DFT results

Y2RuCo, (110) film, about 7 Å thick, with Fe for the outermost Co
functional: hybrid DFT (HSE06)
mean density of states in a window of roughly ±0.2 eV centred on E_F: 0.564 states/eV per atom
spin polarisation of the electronic states near the Fermi level: -18.40 %
highest spin moment of any atom: 2.842 μ_B

Ge1 Mo2 Si7 W2 (P4mm), neutral germanium-on-molybdenum antisite (next to 10 Si), 48-atom supercell
functional: DFT (r2SCAN)
mean outward NN displacement Δr around the defect: 0.074 angstrom
largest atomic shift in the host crystal: 0.079 angstrom

Ag2 Be1 S2 Sn1 Te2 (C2)
functional: hybrid DFT (HSE06)
calculated band gap: 1.39 eV

BiInS3 (Pnma), (001) surface, 6.5 Å film
functional: GW (G₀W₀@r2SCAN)
calculated minimum vertical band gap: 3.647 eV
experimental value: BiInS3 (Pnma): band gap = 1.3 eV (film, 500 nm, optical absorption)

BaPt2Sb2 (C2/m), (110) surface, 4.8 Å film
functional: hybrid DFT (HSE06)
work function Φ: 3.24 eV

Ag1 In4(001) (I4/m), 9.8 Å thin film
functional: r2SCAN+SOC
remark: doubtful: the cells may differ in a second way, such as a distortion that only some of them made, so their differences needn't come from the stated change
mean density of states in a window of roughly ±0.2 eV centred on E_F: 0.366 states/eV per atom

In2GeSiO7 (Cm), Cd substituting for In, 1 in 6
functional: DD-r2SCANH
calculated widest band gap in the vicinity of the Fermi level: 3.823 eV
calculated energy of the lowest unoccupied state relative to the highest occupied state: 1.484 eV
cell spin magnetic moment: 1 μ_B
highest spin moment of any atom: 0.555 μ_B

Cs2AlH5 (P4/mmm)
functional: DFT (r2SCAN)
B_0: 19 GPa

Cu1 Mn1 Se2 Tl1 (I-4m2)
functional: DFT (LDA)
remark: not the ground state
calculated energy of the lowest unoccupied state relative to the highest occupied state: 0.000 eV

Nb8Ru (I4/mmm), (101) surface, 9.2 Å film
functional: hybrid DFT (HSE06)
calculated band gap: 0.00 eV

ZrCoZn4 (Pmma)
functional: HSEsol
mean density of states in a window of roughly ±0.4 eV centred on E_F: 0.327 states/eV per atom

Ca1 Cu2 Zn3 (P6/mmm)
functional: DFT (r2SCAN)
a-axis length: 5.186 angstrom
lattice parameter c: 4.133 angstrom

Al2 C2 Nb1 Zr3(11-20) (P3m1), 8.1 Å thin film
functional: hybrid DFT (HSE06)
calculated band gap: 0.00 eV

SrAg2SbAs (P4/nmm)
functional: PET-MAD-S 1.6 (machine-learned potential)
remark: without LO-TO splitting
highest Γ-point phonon frequency: 176 cm⁻¹

RbIO2F2 (Pca21), neutral F vacancy (3-fold site), 24-atom cell, from the pure elements
functional: DFT (r2SCAN)
formation energy: 3.68 eV

Co4 Nb1 Ni1 (F-43m), neutral nickel vacancy, 24-atom supercell
functional: AM05
mean density of states in a window of roughly ±0.4 eV centred on E_F: 1.445 states/eV per atom
spin polarisation of the electronic states near the Fermi level: -54.68 %
cell spin magnetic moment: 17.33 μ_B
highest spin moment of any atom: 1.183 μ_B

c-boron arsenide(110), 11.8 Å thin film
functional: DFT (PBEsol)
surface energy: 1.70 J m⁻²

hexagonal Fe3Ge(10-10), 8.8 Å thin film
functional: DFT (PBEsol)
mean nearest-neighbour (NN) spacing: 2.430 angstrom
z_max − z_min of the slab's atomic positions: 7.284 angstrom
min. internuclear distance: 2.354 angstrom

ScNbCo4 (F-43m), Pt substituting for Co, 1 in 16
functional: optB86b-vdW
mean density of states in a window of roughly ±0.4 eV centred on E_F: 1.296 states/eV per atom

sodium peroxide(010) (Immm), 12.1 Å thin film
functional: hybrid DFT (HSE06)
mean nearest-neighbour (NN) spacing: 1.894 angstrom
z_max − z_min of the slab's atomic positions: 10.91 angstrom
min. internuclear distance: 1.492 angstrom

K2NaNbO4 (I-4), (100) surface, 14.3 Å film
functional: DFT (PBEsol)
mean nearest-neighbour (NN) spacing: 2.084 angstrom
z_max − z_min of the slab's atomic positions: 13.08 angstrom
min. internuclear distance: 1.819 angstrom

Re4 Sc1 U1 (P6_3mc)
functional: hybrid DFT (HSE06)
remark: doubtful: it includes the strain energy of another functional's geometry
E_f: -0.21 eV per atom

Al5 Ga1 P6 Si6 (Cm)
functional: DFT (LDA)
remark: doubtful
conduction-band effective mass: 0.33 m_0

SrBiSe2F, Ge substituting for Bi in a sheet, 1 in 4
functional: optPBE-vdW
remark: doubtful
work function Φ: 5.37 eV